Calculated properties

r2SCAN+rVV10 gives K₃Tm₂ScSe₆ (C2/m) an atomic volume of 27.0 Å3/atom.
r2SCAN+U predicts that Na₂Co(PO₄)F (Pbcn) has an atomic volume of 11.6 Å3/atom. As measured, it has a volume of 11.75 Å³/atom (298 K, diffraction).
r²SCAN gives KAm₂F₈ (C2/m) an atomic volume of 15.1 Å3/atom.
r²SCAN gives Mg₇Zn₂Ga₂ (C2/m) an atomic volume of 19.5 Å3/atom.
r2SCAN+U predicts that CuTeF₆ (P1̄) has an atomic volume of 14.2 Å3/atom.
r²SCAN predicts that Ag₄Au₇Zn (P1̄) has an atomic volume of 17.8 Å3/atom.
r²SCAN gives CeRhAl₄Si₂ (P4/mmm) an atomic volume of 17.8 Å3/atom.
r2SCAN+U predicts that Ac₂CoSnO₆ (C2/m) has an atomic volume of 13.6 Å3/atom.
r2SCAN+rVV10 predicts that RuBr2F6 (P-1) has an atomic volume of 16.4 Å3/atom.
r2SCAN+rVV10 predicts that C₉H₁₈N₂O₃S (P2₁) has an atomic volume of 7.9 Å3/atom.
r²SCAN gives Ti4V4Mo3 (C2/m) an atomic volume of 15.3 Å3/atom.
r²SCAN gives NbW2Mo3 (Cmmm) an atomic volume of 16.1 Å3/atom.
r²SCAN predicts that ScNb₃Se₆ (P6₃/mcm) has an atomic volume of 21.5 Å3/atom.
r2SCAN+rVV10 gives K2Au2USe4 (C2/m) an atomic volume of 26.0 Å3/atom.
r²SCAN predicts that LaFeBN (P4/nmm) has an atomic volume of 13.4 Å3/atom.
r²SCAN gives Hf₄ZrCu (P4/mmm) an atomic volume of 20.6 Å3/atom.